Calculated properties

monoclinic Ca6SeSTe4 (C2/m) by DFT (PBEsol) -> formation energy -1.79 eV/atom
cubic PtZrGe (F-43m) by PET-OMat-S (machine-learned potential) -> formation energy -1.01 eV/atom
monoclinic Sr4As2ClBr (P2/m) by r2SCAN+rVV10+SOC -> formation energy -1.96 eV/atom
LaGa2 (P6/mmm) by OFR2 -> formation energy -0.79 eV/atom [lab value: formation enthalpy -207.6 kJ/mol (298 K, direct synthesis calorimetry)]
trigonal SnHgSe (P3m1) by HSE06 hybrid DFT -> formation energy -0.22 eV/atom
cubic BiRb2IO6 (Fm-3m) by r2SCAN meta-GGA (remark: doubtful: two programs disagree under PBEsol) -> formation energy -1.22 eV/atom
orthorhombic Pb2Sn2SSe2Te (Pmm2) by rev-vdW-DF2 -> formation energy -0.50 eV/atom
Mg2GeSiAs4 (I-42m) by DFT (PBEsol) -> formation energy -0.19 eV/atom
InGa2BAs4 (R3m) by r2SCAN meta-GGA -> formation energy -0.14 eV/atom
hexagonal Al3Ag2Sc (P6/mmm) by r2SCAN-L -> formation energy -0.18 eV/atom
hexagonal WTiS2Te2 (P-6m2) by optB88-vdW -> formation energy -0.70 eV/atom
trigonal Si2MoVN4 (P3m1) by r2SCAN meta-GGA -> formation energy -0.56 eV/atom